Computed values

## V₅Mo₂ (I4/mmm), at 10 gigapascals
r²SCAN results
unit cell dimension a: 2.994 angstrom
c-axis length: 20.73 angstrom
ρ: 7.980 g/cm³
average nearest-neighbor distance: 2.576 angstrom
shortest center-to-vertex distance in the Mo coordination polyhedron: 2.591 angstrom
longest center-to-vertex distance in the Mo coordination polyhedron: 2.607 angstrom

## Ag₂ZnSnS₄ (I4̄)
r²SCAN results
unit cell dimension a: 5.818 angstrom
c-axis length: 10.86 angstrom
ρ: 4.770 g/cm³
average nearest-neighbor distance: 2.402 angstrom
experiment: a = 5.786, c = 10.829 Å (pirquitasite, X-ray diffraction), density = 4.822 g/cm³ (pirquitasite, calculated from X-ray cell, X-ray diffraction)

## Ca₂MoO₅ (C2)
HSE06 results
unit cell dimension a: 10.46 angstrom
unit-cell parameter b: 4.361 angstrom
c-axis length: 6.427 angstrom
ρ: 3.518 g/cm³
average nearest-neighbor distance: 1.941 angstrom
β (conventional cell): 124.5 deg

## LiRuBi₂O₆ (R3)
PBEsol results
remark: not the ground state
unit cell dimension a: 5.572 angstrom
c-axis length: 13.77 angstrom
ρ: 8.367 g/cm³
average nearest-neighbor distance: 2.037 angstrom

## CaYPd₄In₂ (P6̄m2)
r²SCAN results
unit cell dimension a: 4.582 angstrom
c-axis length: 8.986 angstrom
ρ: 7.971 g/cm³
average nearest-neighbor distance: 2.804 angstrom

## Sc₂Co₃Ga (R3̄m), -1% axial strain in the [11̄00] direction
r²SCAN results
unit cell dimension a: 4.971 angstrom
c-axis length: 11.54 angstrom
ρ: 6.747 g/cm³
average nearest-neighbor distance: 2.533 angstrom
shortest center-to-vertex distance in the Ga coordination polyhedron: 2.402 angstrom
longest center-to-vertex distance in the Ga coordination polyhedron: 2.402 angstrom

## MnP-type WP (Pnma), +3% biaxial strain parallel to (001)
r²SCAN results
unit cell dimension a: 5.909 angstrom
unit-cell parameter b: 3.364 angstrom
c-axis length: 6.067 angstrom
ρ: 11.83 g/cm³
average nearest-neighbor distance: 2.472 angstrom
shortest center-to-vertex distance in the W coordination polyhedron: 2.472 angstrom
experiment: WP (MnP-type orthorhombic, Pnma): a = 5.722, b = 3.243, c = 6.211 Å (300 K, Pnma setting, powder X-ray diffraction, on the paper's own axes); unstrained WP (MnP type, Pnma): density = 12.06 g/cm³ (direct density measurement)

## CdGa₄P₄S (R3m)
r²SCAN results
unit cell dimension a: 3.885 angstrom
c-axis length: 48.46 angstrom
ρ: 4.305 g/cm³
average nearest-neighbor distance: 2.368 angstrom

## V2MoO8 (Cmm2), +2% uniaxial strain along [001]
r²SCAN results
unit cell dimension a: 3.633 angstrom
unit-cell parameter b: 19.10 angstrom
c-axis length: 4.228 angstrom
ρ: 3.688 g/cm³
average nearest-neighbor distance: 1.718 angstrom
shortest center-to-vertex distance in the V coordination polyhedron: 1.578 angstrom
experiment: V2MoO8 (Cmm2): a = 3.62, b = 19.4, c = 4.13 Å (diffraction, on the paper's own axes)

## CuAu-I GaAlAs₂
r²SCAN results
unit cell dimension a: 4.013 angstrom
c-axis length: 5.667 angstrom
ρ: 4.486 g/cm³
average nearest-neighbor distance: 2.455 angstrom
smallest separation between any gallium atom and another atom: 2.459 angstrom

## Zn₅Se₄Te (I4̄m2)
HSE06 results
unit cell dimension a: 4.100 angstrom
c-axis length: 28.88 angstrom
ρ: 5.270 g/cm³
average nearest-neighbor distance: 2.495 angstrom
shortest center-to-vertex distance in the Te coordination polyhedron: 2.615 angstrom
longest center-to-vertex distance in the Te coordination polyhedron: 2.615 angstrom

## Ta₃NbVN₅ (P3m1)
r²SCAN results
unit cell dimension a: 2.910 angstrom
c-axis length: 14.16 angstrom
ρ: 12.10 g/cm³
average nearest-neighbor distance: 2.187 angstrom

## Li₂GaAlSe₄ (I4̄2m)
r²SCAN results
unit cell dimension a: 5.512 angstrom
c-axis length: 12.08 angstrom
ρ: 3.858 g/cm³
average nearest-neighbor distance: 2.437 angstrom

## BeZn₄Se₃Te₂ (Imm2), -1% axial strain in the [010] direction
r²SCAN results
unit cell dimension a: 4.066 angstrom
unit-cell parameter b: 4.035 angstrom
c-axis length: 28.90 angstrom
ρ: 5.342 g/cm³
average nearest-neighbor distance: 2.462 angstrom
shortest center-to-vertex distance in the Zn coordination polyhedron: 2.458 angstrom

## Ge2In2Te5 (P-3m1)
r²SCAN+rVV10 results
unit cell dimension a: 4.189 angstrom
c-axis length: 17.34 angstrom
ρ: 6.382 g/cm³
average nearest-neighbor distance: 2.875 angstrom

## ScAlN₂ (P2/m)
r²SCAN results
unit cell dimension a: 5.270 angstrom
unit-cell parameter b: 3.036 angstrom
c-axis length: 7.443 angstrom
ρ: 4.182 g/cm³
average nearest-neighbor distance: 2.099 angstrom
β (conventional cell): 90.41 deg

## wurtzite BeS (P6₃mc), at 4 gigapascals
r²SCAN results
unit cell dimension a: 3.392 angstrom
c-axis length: 5.597 angstrom
ρ: 2.446 g/cm³
average nearest-neighbor distance: 2.082 angstrom
shortest center-to-vertex distance in the S coordination polyhedron: 2.082 angstrom
longest center-to-vertex distance in the S coordination polyhedron: 2.091 angstrom
experiment: BeS (ZnS type, F-43m) at ambient pressure: density = 2.36 g/cm³

## AlBN₂ (Pmc2₁), -1.2% biaxial strain parallel to (100)
r²SCAN results
unit cell dimension a: 2.842 angstrom
unit-cell parameter b: 4.943 angstrom
c-axis length: 4.500 angstrom
ρ: 3.458 g/cm³
average nearest-neighbor distance: 1.649 angstrom
shortest center-to-vertex distance in the B coordination polyhedron: 1.543 angstrom

## ε-TaN (P6̄2m), at 6 gigapascals
r²SCAN results
unit cell dimension a: 5.169 angstrom
c-axis length: 2.894 angstrom
ρ: 14.51 g/cm³
average nearest-neighbor distance: 2.071 angstrom
shortest center-to-vertex distance in the Ta coordination polyhedron: 2.032 angstrom
longest center-to-vertex distance in the Ta coordination polyhedron: 2.151 angstrom
experiment: TaN (ε, hexagonal, P-62m) at ambient pressure: a = 5.191, c = 2.906 Å, density = 14.3 g/cm³

## RaB₂H₆ (R3m)
r²SCAN results
unit cell dimension a: 5.087 angstrom
c-axis length: 14.41 angstrom
ρ: 3.912 g/cm³
average nearest-neighbor distance: 1.414 angstrom

## BaCrNiAs2 (I-4m2), at 8 GPa
r²SCAN results
remark: doubtful
unit cell dimension a: 3.878 angstrom
c-axis length: 12.71 angstrom
ρ: 6.917 g/cm³
average nearest-neighbor distance: 2.555 angstrom
shortest center-to-vertex distance in the Ni coordination polyhedron: 2.373 angstrom
longest center-to-vertex distance in the Ni coordination polyhedron: 2.373 angstrom

## Ti₂Bi (I4/mmm)
r²SCAN results
unit cell dimension a: 4.148 angstrom
c-axis length: 14.27 angstrom
ρ: 8.246 g/cm³
average nearest-neighbor distance: 2.924 angstrom
shortest center-to-vertex distance in the Bi coordination polyhedron: 2.919 angstrom
longest center-to-vertex distance in the Bi coordination polyhedron: 2.955 angstrom

## Li2GeSe3 (Imm2), -1% biaxial strain in the (001) plane
HSE06 results
unit cell dimension a: 3.869 angstrom
unit-cell parameter b: 12.00 angstrom
c-axis length: 6.044 angstrom
ρ: 3.829 g/cm³
average nearest-neighbor distance: 2.390 angstrom
shortest center-to-vertex distance in the Se coordination polyhedron: 2.301 angstrom

## InGaB₂N₄ (I4̄2m)
r²SCAN results
unit cell dimension a: 4.084 angstrom
c-axis length: 8.821 angstrom
ρ: 5.918 g/cm³
average nearest-neighbor distance: 1.748 angstrom

## HfW₂O₈ (P3̄m1)
HSE06+D3 results
unit cell dimension a: 5.844 angstrom
ρ: 6.115 g/cm³
average nearest-neighbor distance: 1.790 angstrom
shortest center-to-vertex distance in the W coordination polyhedron: 1.720 angstrom
longest center-to-vertex distance in the W coordination polyhedron: 1.793 angstrom

## Y2ScInN4 (Cmmm), at 4 GPa
r²SCAN results
unit cell dimension a: 6.647 angstrom
unit-cell parameter b: 9.451 angstrom
c-axis length: 3.347 angstrom
ρ: 6.218 g/cm³
average nearest-neighbor distance: 2.317 angstrom
shortest center-to-vertex distance in the Y coordination polyhedron: 2.361 angstrom

## TiF (R-3m)
r²SCAN+D3(BJ) results
unit cell dimension a: 2.945 angstrom
c-axis length: 20.58 angstrom
ρ: 4.311 g/cm³
average nearest-neighbor distance: 2.091 angstrom
shortest center-to-vertex distance in the F coordination polyhedron: 2.091 angstrom
longest center-to-vertex distance in the F coordination polyhedron: 2.091 angstrom

## Sn₃SSeTe (Cm)
PBEsol results
unit cell dimension a: 7.355 angstrom
unit-cell parameter b: 4.243 angstrom
c-axis length: 10.32 angstrom
ρ: 6.135 g/cm³
average nearest-neighbor distance: 2.943 angstrom
mean bond length at the Sn site for 3-fold coordination: 2.921 angstrom

## CaAg₂GeS₄ (I222)
HSE06 results
unit cell dimension a: 6.813 angstrom
unit-cell parameter b: 7.139 angstrom
c-axis length: 7.357 angstrom
ρ: 4.238 g/cm³
average nearest-neighbor distance: 2.370 angstrom
shortest center-to-vertex distance in the Ca coordination polyhedron: 2.880 angstrom

## InGa₃N₃As (Cm), +3% biaxial strain parallel to (010)
r²SCAN results
unit cell dimension a: 11.63 angstrom
unit-cell parameter b: 3.399 angstrom
c-axis length: 6.287 angstrom
ρ: 5.982 g/cm³
average nearest-neighbor distance: 2.064 angstrom
shortest center-to-vertex distance in the As coordination polyhedron: 2.365 angstrom

## Lu₂Pt₂Al (C2/m)
r²SCAN results
unit cell dimension a: 7.011 angstrom
unit-cell parameter b: 8.334 angstrom
c-axis length: 4.247 angstrom
ρ: 12.90 g/cm³
average nearest-neighbor distance: 2.699 angstrom
mean bond length at the Al site for 4-fold coordination: 2.569 angstrom

## V4Au2CN (P-3m1)
r²SCAN results
unit cell dimension a: 2.933 angstrom
c-axis length: 13.18 angstrom
ρ: 10.55 g/cm³
average nearest-neighbor distance: 2.196 angstrom